At the r2SCAN meta-GGA level, GaNiTi [No. 189] shows a volume of 13.6 Å³/atom. Experimentally, it has a volume of 14.08 Å³/atom (diffraction).

According to r2SCAN meta-GGA, MgV2P2O10 [C2/m] (+2% uniaxial strain along [010]) has a volume of 11.8 Å³/atom.

According to SCAN, tantalum phosphide [No. 63] has a volume of 15.2 Å³/atom.

At the PET-OMat-S (machine-learned potential) level, GaAlNi12Ta2 [No. 139] shows a volume of 11.8 Å³/atom.